DFT results

Calculations on Mn₃Ni₄Ga in #123 with r2SCAN yield a strain ε of the best symmetry-retaining coincidence lattice with Si(001) of 3.7 %, a smallest commensurate supercell area on Si(001) with at most 2% strain of 148 Å², an epitaxial strain on Si(001) (best simple symmetry-preserving lattice match) of 3.7 % and a lattice mismatch strain with Si(001) at the best simple match of 3.7 %.

With r2SCAN, we obtain for Y₂Mn₂GaSi in #99 a volume of 20.0 Å³ per atom.

With r2SCAN, we obtain for EuFe₂As₂ in #139 a calculated band gap of 0.00 eV. Measurements on it find a band gap of 0 eV (tetragonal ThCr2Si2-type, metallic, no gap).

With r2SCAN+U, we obtain for LiNbO3-type FeGaO₃ in #161 a ΔHf of -1.91 eV/atom.

With r2SCAN, we obtain for RbSrAs in P4/nmm a theoretical density of 3.46 g/cm³ and a cohesive energy of 2.77 eV/atom.

Calculations on NdCr₂AsO in #141 with BEEF-vdW yield a theoretical density of 6.58 g/cm³.

Calculations on SrCa(OH)₄ in #88 with r2SCAN yield a volume of 11.3 Å³ per atom.

With r2SCAN, we obtain for Cs3MoO3F3 in R3 a theoretical density of 4.62 g/cm³, a signed distance to the hull of all other phases (positive above) of -22 meV per atom and a cohesive energy of 4.55 eV/atom.

Calculations on NaMgFeAs₂ in #156 with r2SCAN yield a calculated smallest direct gap of 0.70 eV.

Calculations on Mn4Ru2TlTe2 in P4/nmm with r2SCAN yield a strain ε of the best symmetry-retaining coincidence lattice with Fe(001) of 0.3 %, a smallest commensurate supercell area on Fe(001) with at most 2% strain of 16 Å² and a lattice mismatch strain with Fe(001) at the best simple match of 0.3 %.

With r2SCAN, we obtain for full-Heusler Co₂FeSi a largest atomic magnetic moment of 3.10 Bohr magnetons, a μ_0M_s of 1.59 T and an absolute spin polarisation at the Fermi level of 70 %. When Co2FeSi (Fm-3m) is measured, the ordered moment is 2.6 μB (L2_1 full Heusler, for Fe, 300 K, XMCD at L2) and the saturation magnetisation is 1.508 T (L21).

With r2SCAN, we obtain for Mn5Co2Al3 in P4/mmm a ΔHf of -0.26 eV/atom.